At the r²SCAN level, GeH<sub>2</sub>N<sub>2</sub> in I-42d, tetragonal shows an energy of formation of -0.25 eV per atom.

At the r²SCAN+rVV10 level, O<sub>6</sub>PdTi<sub>2</sub> in P-31m, trigonal shows a calculated least direct gap of 2.16 eV.

According to PBE, Ba<sub>4</sub>Bi<sub>2</sub>S in I-42d, tetragonal has an energy of formation of -1.24 eV per atom.

At the HSE06 level, KCrS in P4/nmm shows a calculated least direct gap of 0.43 eV.

According to PBE, F<sub>3</sub>Mo in R-3c, rhombohedral has a largest atomic moment of 1.61 μB, a magnetisation of 0.00 T and a lead of parallel spins over the best other order of -92 meV per magnetic atom. Experiment gives F3Mo (R-3c) an ordered moment of 3 μB (rhombohedral VF3 type, for Mo, approximate, neutron diffraction).

According to PBEsol, CrGaMn<sub>2</sub> in Fm-3m, cubic has a volume of 11.3 Å³ per atom.

According to PBE, Al<sub>2</sub>LaSi<sub>2</sub> in P-3m1, trigonal has a net moment of 0.00 μB per atom.

According to r²SCAN+rVV10, Au<sub>3</sub>CsH<sub>2</sub>P<sub>2</sub> in P-3m1, trigonal has a density of 6.60 g/cm³, an energy above competing phases of 10 meV/atom and a cohesive energy of 3.24 eV/atom.

According to r²SCAN, Zr2Pd2Sn in P42/mnm has a density of 8.89 g/cm³, an energy above competing phases of 39 meV/atom, a cohesive energy of 5.32 eV/atom and a states at Fermi level of 0.58 per eV per atom.

According to r²SCANh, ordered In<sub>0.5</sub>Al<sub>0.5</sub>P in Pna2<sub>1</sub>, orthorhombic has a calculated least direct gap of 2.62 eV, a density of 3.71 g/cm³ and an energy above competing phases of 4 meV/atom. Measurements on In0.5Al0.5P (zincblende random alloy, F-43m) find a smallest direct gap of 2.6 eV (film, low-temperature optical absorption).

According to PBEsol, quasi-harmonic to first order, Li<sub>11</sub>N<sub>5</sub>Sr<sub>2</sub> in Cmmm, orthorhombic has a mean linear thermal expansion at 300 K by PBEsol of 12.7 10⁻⁶/K, a mean linear thermal expansion from 300 to 1000 K by PBEsol of 16.1 10⁻⁶/K, a mean Grüneisen parameter at 300 K by PBEsol of 0.84 and a thermal pressure coefficient at 300 K by PBEsol of 2.02 MPa/K.

At the HSE06 level, Li<sub>2</sub>P<sub>2</sub>Si in I-42d, tetragonal shows a volume of 17.4 Å³ per atom.

At the r²SCAN level, CuMgRuSc in F-43m, cubic shows a shear modulus of 49 GPa and a Young's modulus of 129 GPa.

According to PBE, ErPt<sub>2</sub>Si in R-3m, rhombohedral has a volume of 17.4 Å³ per atom.

At the r²SCAN+rVV10 level, As<sub>2</sub>SiSr in I-42d, tetragonal shows a shear modulus of 23.1 GPa and a Young's modulus of 60.4 GPa.

At the r²SCAN level, C<sub>2</sub>NV<sub>4</sub> in C2/m, monoclinic (without spin polarization) shows a density of 5.85 g/cm³, a cohesive energy of 6.34 eV/atom and a states at Fermi level of 0.486 per eV per atom.

At the r²SCAN level, AlLi<sub>2</sub>RhS<sub>4</sub> in P2<sub>1</sub>/m, monoclinic shows a density of 3.31 g/cm³, an energy above competing phases of 281 meV/atom and a cohesive energy of 3.94 eV/atom.

At the r²SCAN level, B<sub>6</sub>Ni<sub>12</sub>Rh<sub>8</sub>V<sub>3</sub> in Fm-3m, cubic shows a density of 9.32 g/cm³, an energy above competing phases of -25 meV/atom, a cohesive energy of 5.57 eV/atom and a states at Fermi level of 0.59 per eV per atom.

According to r²SCAN, LaScSe<sub>3</sub> in Pnma, orthorhombic (gap: HSE06, wavelength: 589, thickness: 500) has a calculated Kane energy of the transition across the least direct gap of 0.33 eV.

At the r²SCAN level, Ba<sub>6</sub>Pt<sub>11</sub>Si<sub>3</sub> in P3m1, trigonal (without spin polarization) shows a volume of 23.0 Å³ per atom.

At the r²SCAN+rVV10 level, CsAuBrCl2 in P4/mmm shows a calculated band gap of 0.23 eV.

According to r²SCAN+rVV10, BaMn<sub>2</sub>OS<sub>2</sub> in P4/mmm, tetragonal has a spin polarisation of a current along its best direction of 0.0 %, a largest altermagnetic splitting of 0.00 eV, a mean altermagnetic splitting of 0.000 eV and a lead of the best altermagnetic order over the best other of -1.5 meV per magnetic atom.

According to PBE force theorem, F<sub>5</sub>NiPdRb in Amm2, orthorhombic (transition: Néel) has a Curie-Weiss temperature by the force theorem of -487 K, a magnon bandwidth by the force theorem of 361 meV and a magnon speed by the force theorem of 99.3 km/s.

According to PBE, FeS<sub>2</sub>Ti in P-3m1, trigonal (without spin polarization) has a volume of 13.6 Å³ per atom.

According to PBE, UIr2As2 in P4/nmm has a net moment of 0.00 μB per atom.

According to r²SCAN+rVV10, Br<sub>2</sub>IV in Ama2, orthorhombic (remark: the magnetic order is undecided) has a net moment of 0.50 μB per atom.

At the r²SCAN+U level, BCr<sub>2</sub>F<sub>3</sub>O<sub>3</sub> in P2/c, monoclinic shows a net moment of 0.33 μB per atom.

At the r²SCAN level, CaSnZn in F-43m, cubic shows a volume of 24.6 Å³ per atom. When CaSnZn (P63mc) is measured, the volume is 23.86 Å³/atom (diffraction).

At the r²SCAN level, BeN<sub>2</sub>U in Cmcm, orthorhombic shows a volume of 10.6 Å³ per atom.

At the r²SCAN+U level, FeLiO<sub>2</sub> in P-42<sub>1</sub>m, tetragonal shows a density of 4.39 g/cm³. When FeLiO2 (cubic, Fm-3m) is measured, the density is 4.368 g/cm³ (single crystal).

At the AFQMC on cohesion (against r²SCAN) level, Mg<sub>2</sub>N<sub>2</sub>Sr in P-3m1, trigonal shows a correction by AFQMC to the cohesive energy of -0.05 eV per atom.

According to r²SCAN+U, Li<sub>2</sub>Ni<sub>3</sub>O<sub>8</sub>Ru in C2/m, monoclinic has a density of 5.00 g/cm³ and an energy above competing phases of 14 meV/atom.